Computed values

Task: estimate the Vashishta (force field) result for orthorhombic tridymite (silicon dioxide) in C222_1.
Answer: volume 14.4 A^3/atom
Experimentally, SiO2 (C2221) has a volume of 15.08 Å³/atom (diffraction).

Task: estimate the DFT-LDA result for LaPdSb in F-43m.
Answer: volume 25.0 A^3/atom

Task: estimate the PET-OMat-S (machine-learned potential) result for Pt2NiRu5 in I4/mmm.
Answer: volume 13.9 A^3/atom

Task: estimate the GGA-PBEsol result for CuBC4N4 (copper(I) tetracyanoborate) in P-43m (-4.5% strain applied along the [001] axis).
Answer: volume 15.4 A^3/atom

Task: estimate the DFT-LDA result for Ga5N2AsSb2 in Cm.
Answer: volume 18.8 A^3/atom

Q: What does GGA-PBEsol give for rock-salt cadmium sulphide in Fm-3m?
A: The volume is 19.8 A^3/atom.
As measured, CdS (F-43m) has a volume of 24.81 Å³/atom (diffraction).

Task: estimate the r²SCAN result for AlHg2LiSe4 in I-4 ((110)-plane biaxial strain: +3%).
Answer: volume 27.0 A^3/atom

Task: estimate the DFT-LDA result for CuCNSe in R3m.
Answer: volume 18.4 A^3/atom